Simulation summary

Q: What does GGA-PBEsol give for tetragonal BaAl2HfO6 (space group P4/mmm)?
A: The computed Eg (direct) is 2.506 eV.

Q: What does r²SCAN give for monoclinic Cd2SeSO8 (space group Pm) (+2% biaxial strain in the (001) plane)?
A: The computed Eg (direct) is 2.926 eV.

Task: estimate the GGA-PBEsol result for monoclinic TiSi3O8 (space group C2/m).
Answer: computed Eg (direct) 1.745 eV

Q: What does HSE06@PBE give for In2Si2O7 (space group C2/m)?
A: The computed Eg (direct) is 4.696 eV.

Q: What does DFT-LDA give for cubic SnS2O6 (space group Pa-3)?
A: The computed Eg (direct) is 2.117 eV.

Task: estimate the HSE06@PBE result for hexagonal SiO2 (space group P6_222).
Answer: computed Eg (direct) 7.540 eV
In the lab, SiO2 (P42/mnm) shows an optical gap of 8.75 eV (single crystal, 290 K, optical absorption threshold).

Task: estimate the GGA-PBE result for HfZrSe4 (space group P21/m).
Answer: computed Eg (direct) 0.579 eV

Task: estimate the DFT-LDA result for a sheet of Sb6STe8.
Answer: computed Eg (direct) 0.819 eV

Task: estimate the GGA-PBE result for PbHg5S6 (space group Pm).
Answer: computed Eg (direct) 0.526 eV

Task: estimate the r2SCAN+rVV10 result for cubic MoF6 (space group Im-3m).
Answer: computed Eg (direct) 4.721 eV

Q: What does HSE06@PBE give for orthorhombic B2NP (space group Amm2) (at 1 GPa)?
A: The computed Eg (direct) is 1.808 eV.

Q: What does HSE06@PBE give for tetragonal Cs2Pb2Cl3Br3 (space group P-4m2) (+1% biaxial strain in the (001) plane)?
A: The computed Eg (direct) is 2.251 eV.
As measured, unstrained CsPbBr1.5Cl1.5 (alloy, Pnma) has a band gap of 2.6 eV (diffuse reflectance).